First-principles data

Compound & Space group & Case & experiment & Theory & Remark & Result \\
\hline
SnCSi$_6$ & Cm, monoclinic & - & - & DFT-r2SCAN & doubtful: the cell and its end members may not have kept one structure & mixing energy relative to SnSi$_3$ and CSi$_3$ in the Cm structure 172.0 meV per atom \\
Ti$_2$V & P$\bar{3}$m1, trigonal & - & - & PET-OMAD-S (machine-learned potential) & - & elastic stiffness c11 121.2 GPa; elastic stiffness c12 134.0 GPa; elastic stiffness c13 94.79 GPa; elastic stiffness c33 150.9 GPa; elastic stiffness c44 14.60 GPa \\
CdSiN$_2$ & I$\bar{4}$2d, tetragonal & ε$_{biax}$ = -1.2% in the (001) plane & - & SOGGA & - & static k value 10.7 \\
kesterite Cu$_2$ZnGeSe$_4$ & - & in the Cu$_2$ZnSnSe$_4$ lattice & unstrained Cu2ZnGeSe4 (I-4): band gap 1.38 eV (powder, diffuse reflectance) & DFT-HSE06 & - & computed E$_g$^dir 0.861 eV \\
SrPbS$_2$O$_8$ & P$\bar{3}$m1, trigonal & - & - & DFT-r2SCAN & - & computed E$_g$^dir 4.660 eV \\
Fe$_2$O$_3$ & R$\bar{3}$c, rhombohedral & - & volume 10.06 Å³/atom (diffraction) & vdW-DF2 & - & mean atomic volume 9.4 Å^3/atom \\
BI$_3$ & P6$_3$/m, hexagonal & under an applied pressure of 2 GPa & BI3 (P63/m) at ambient pressure: volume 38.96 Å³/atom (diffraction) & r2SCAN+D3(BJ) & - & mean atomic volume 33.1 Å^3/atom \\
WVN & C2/m, monoclinic & - & - & v2-sregTM & - & computed energy band gap 0.00 eV \\
Ti$_3$MoC$_3$N & Amm2, orthorhombic & - & - & SevenNet-l3i5 (machine-learned potential) & - & bulk modulus K 251 GPa \\
CoPdGe$_4$ & R$\bar{3}$m, rhombohedral & - & - & MGGAC & - & electronic density of states near the Fermi level (within about 0.2 eV) 0.299 states/eV per atom \\
kesterite Cu$_2$ZnGeTe$_4$ & - & ε$_{biax}$ = +1% in the (110) plane & - & DFT-HSE06 & - & computed E$_g$^dir 0.784 eV; strain energy 1.725 meV per atom; average in-plane stress (σ$_{xx}$ + σ$_{yy}$)/2 (tensile > 0) 0.996 GPa \\
MgTa$_2$Ti & P4/mmm, tetragonal & - & - & LAK & - & mean atomic volume 19.1 Å^3/atom \\
Y$_3$PdAg$_2$ & P4/mmm, tetragonal & under an applied pressure of 0.5 GPa & - & DFT-HSE06 & - & computed energy band gap 0.00 eV \\
Cu$_2$GaBTe$_4$ & I$\bar{4}$, tetragonal & - & - & DFT-HSE06 & - & density 6.058 g cm⁻³; mean nearest-neighbour distance 2.409 Å; unit cell dimension a 5.877 Å; lattice constant c 11.40 Å; mean nearest-neighbor distance d$_{NN}$(Te) 2.293 Å \\
Ta$_3$W$_5$ & P4/mmm, tetragonal & - & - & DFT-PBEsol & - & heat of formation -0.12 eV atom⁻¹ \\
CuCdGaS$_3$ & Cm, monoclinic & in the CuCdAlS$_3$ lattice & - & r2SCAN0 & - & computed E$_g$^dir 2.368 eV \\
YPbO$_2$Cl & I4mm, tetragonal & - & - & DFT-HSE06 & - & density 6.054 g cm⁻³; mean nearest-neighbour distance 2.427 Å; unit cell dimension a 3.896 Å; lattice constant c 13.14 Å; average of the 4 shortest interatomic distances from the Y site 2.203 Å \\
α-Ti & P6$_3$/mmc, hexagonal & ε$_{biax}$ = +0.5% in the (10$\bar{1}$0) plane & unstrained Ti (A3 (hcp), P63/mmc): a = 2.95, c = 4.688 Å; unstrained Ti (α, hexagonal, P63/mmc): density 4.5 g/cm³ & DFT-PBEsol & - & lattice constant c 4.609 Å; density 4.728 g cm⁻³; mean nearest-neighbour distance 2.847 Å; shortest Ti–neighbor distance in the first coordination shell 2.847 Å; longest center-to-vertex distance in the Ti coordination polyhedron 2.917 Å; lattice strain Δd/d$_0$ of the (10$\bar{1}$0) planes -0.483 % \\
Rb$_2$NaInI$_4$ & P2/m, monoclinic & ε$_{biax}$ = +0.75% in the (100) plane & - & DFT-PBEsol & - & computed E$_g$^dir 2.703 eV \\
Hg2Zn2TeS3 & Cm & - & - & r2SCAN+D4 & - & mean atomic volume 24.4 Å^3/atom \\
B$_5$As$_2$Sb$_3$ & Imm2, orthorhombic & - & - & DFT-PBEsol & - & lowest Γ-point phonon frequency excluding acoustic modes (imaginary reported as negative) 102.2 cm⁻¹ \\
Cu$_2$HgGeS$_2$Se$_2$ & C2, monoclinic & - & - & r2SCAN+rVV10 & - & heat of formation -0.36 eV atom⁻¹ \\
Ba$_{10}$SrLa & I4/mmm, tetragonal & - & - & DFT-r2SCAN & - & elastic stiffness c33 12.61 GPa; elastic stiffness c44 10.22 GPa; ν$_{VRH}$ 0.221; longitudinal wave velocity of the polycrystalline aggregate 2.230 km s⁻¹; transverse acoustic velocity v$_T$ in polycrystalline form 1.335 km s⁻¹; Debye temperature from elastic constants 111.8 K \\
YVO$_4$ & I4$_1$/a, tetragonal & in the ScVO$_4$ lattice & unstrained YVO4 (zircon, I41/amd): band gap 3.8 eV (single crystal, optical absorption and reflectance) & HSE03 & - & computed energy band gap 4.16 eV \\